MgCdHgTe3 in Imm2 / DFT (r2SCAN) / min. optical phonon freq. at Γ (imag. as negative) 25.41 cm^-1 / direction-averaged lattice contribution to the thermal conductivity at 300 K 1.365 W/m·K / average κ_L at 300 K (isotopically pure) 1.379 W/m·K
PtNi5 in P-6m2, +1.5% biaxial strain in the (0001) plane / hybrid DFT (HSE06) (remark: doubtful) / min. optical phonon freq. at Γ (imag. as negative) 63.54 cm^-1
Mo2Rh in Cmme / BLYP / density of states within about 0.2 eV of the Fermi energy 0.799 states/eV per atom
Heusler FeCo2Sn in Fm-3m / hybrid DFT (HSE06) / density of states within about 0.2 eV of the Fermi energy 0.154 states/eV per atom / spin polarisation near the Fermi level 50.30 % / isotropic shear modulus μ (Hill approximation) 85.01 GPa / VRH Young's modulus 215.6 GPa / C11 236.5 GPa / C12 114.3 GPa
Re3Si4 in I4/mmm / DFT (r2SCAN) / volume 13.0 Å3/atom
XeCl2 in I4/mmm / HSE06+D3 / crystallographic density D_x 2.196 g/cm^3 / average nearest-neighbor distance 2.525 angstrom / lattice parameter a 5.754 angstrom / unit cell dimension c 9.236 angstrom
TiHg in P4/mmm / hybrid DFT (HSE06) / magnetic moment per atom 0.50 μB/atom
NaCuHgHfSSe3 in P1 / DFT (PBEsol) (remark: without LO-TO splitting) / maximum zone-center phonon frequency (no LO-TO splitting) 358 cm^-1
CdSc3N in Pm-3m / hybrid DFT (HSE06) / theoretical band gap 0.00 eV
TaV3Nb2Ru2 in Fmmm / PET-OMAD-S (machine-learned potential) / volume 14.7 Å3/atom
Ta2Mn in I4/mcm / MACE-MPA-0 (machine-learned potential) / formation enthalpy -0.10 eV per atom
RbNaMgO2 in C2/c, at 15 GPa / DFT (r2SCAN) (remark: without LO-TO splitting) / maximum zone-center phonon frequency (no LO-TO splitting) 723 cm^-1
In2S2Se in I41md / DFT (r2SCAN) / average electron effective mass 0.28 m_e
BaSr3CaO5 in Cm / DFT (PBEsol) / incompressibility 91 GPa
CuNiGe3O8 in Cm / SOGGA / volume 10.2 Å3/atom
Lu3InC2F4 in Cm / DFT (r2SCAN) / low-frequency dielectric constant 20.3
AlB4P4Sb in I-4 / DFT (PBEsol) / low-frequency dielectric constant 11.5
La3Y3Zn3Mg2Al in Imm2 / MACE-MPA-0 (machine-learned potential) / min. optical phonon freq. at Γ (imag. as negative) 44.02 cm^-1
Bi2SSe2 in C2/m / DFT-LDA / volume 26.9 Å3/atom
ZnSnF6 in R-3 / DFT (PBEsol) / volume 13.7 Å3/atom; vs experiment: volume = 13.55 Å³/atom (diffraction)
PbGe in P63mc / DFT (PBEsol) / density of states within about 0.2 eV of the Fermi energy 0.154 states/eV per atom
LiNiP in P4/nmm / HISS / theoretical band gap 0.00 eV
SrFe2S4 in I4/m / DFT (r2SCAN) / theoretical smallest direct gap 1.566 eV
Hf2LiGa in Fm-3m / vdW-DF3-opt2 / density of states within about 0.2 eV of the Fermi energy 0.486 states/eV per atom / average Fermi velocity 3.405 10⁵ m/s